Simulation summary

Crystal; Symmetry; Theory; Remark; Result; observed
ScMgSmO4; Pnma, orthorhombic; r²SCAN; 4f moments left out; net spin moment 0.00 μB per atom; -
Sn3MnSe4; R3, rhombohedral; r²SCAN; -; ΔHf -0.43 eV/atom; -
TiP-type zirconium monoarsenide; -; r²SCAN; -; incompressibility 126 GPa; -
Fe2Cu2Sr3O5S2; I4/mmm, tetragonal; r²SCAN; -; "largest atomic magnetic moment 3.58 μ_B; Js 0.00 T; energy by which FM order is favored over the best competing order -374 meV per magnetic atom"; -
A15 RhV3; -; r²SCAN; -; mean atomic volume 13.4 Å³/atom; volume 13.54 Å³/atom (diffraction)
Cs3Fe5O12; Pm; r2SCAN+U; -; "D_calc 4.59 g/cm3; signed distance to the hull of all other phases (positive above) 180 meV atom⁻¹"; -
KGe2N3; C2/c, monoclinic; r²SCAN; -; mean atomic volume 13.8 Å³/atom; -
thallium cadmium trifluoride; I4/mcm, tetragonal; GGA-PBE; -; net spin moment 0.00 μB per atom; -